Simulation summary

Calculations on a slab cut parallel to the (111) plane of CoSi2 (thickness ≈ 12 Å, W substituted for the outermost Si) with PBEsol yield a total magnetic moment per atom of 0.06 μ_B/atom.

With PBE, we obtain for the (11-20) surface of CuMnSe2 [R-3m] (3.7 Å film) a total magnetic moment per atom of 1.00 μ_B/atom.

Calculations on the Co2Fe (0001) surface [P-3m1] (6.2-Å-thick slab) with LDA yield a total magnetic moment per atom of 2.02 μ_B/atom.

With PBEsol, we obtain for the (110) surface of VCo2Sn [Fm-3m] (4.2 Å film) a total magnetic moment per atom of 0.00 μ_B/atom.

Calculations on the FeCo (001) surface [Imma] (15.9-Å-thick slab) with PBEsol yield a total magnetic moment per atom of 2.19 μ_B/atom.

Calculations on cattierite (CoS2) with HSEsol yield a total magnetic moment per atom of 0.33 μ_B/atom. When it is measured, the saturation moment per atom is 0.3 μB (pyrite).

With LDA, we obtain for Mn2LaGe2 [I4/mmm] a total magnetic moment per atom of 0.76 μ_B/atom. Measurements on Mn2LaGe2 (I4/mmm) find a saturation moment per atom of 0.624 μB (single crystal, 10 K, SQUID magnetometry).

Calculations on a slab cut parallel to the (0001) plane of Co (thickness ≈ 8 Å, Ni substituted for the outermost Co) with PBE yield a total magnetic moment per atom of 1.18 μ_B/atom.

Calculations on a 2D slab of CdI2-type FeI2 (3-layer slab) with LDA (remark: not the ground state) yield a total magnetic moment per atom of 1.33 μ_B/atom.

Calculations on the (110) surface of Ru2CoNi [Pmmm] (4.2 Å film) with PBE (remark: doubtful) yield a total magnetic moment per atom of 0.28 μ_B/atom.

Calculations on the (100) surface of CrCS [Pmn21] (5.8 Å film) with PBEsol (remark: doubtful: the cells may differ in a second way, such as a distortion that only some of them made, so their differences needn't come from the stated change) yield a total magnetic moment per atom of 0.33 μ_B/atom.

Calculations on a slab cut parallel to the (110) plane of Mo (thickness ≈ 9 Å, Fe substituted for the outermost Mo) with r2SCAN yield a total magnetic moment per atom of 1.41 μ_B/atom.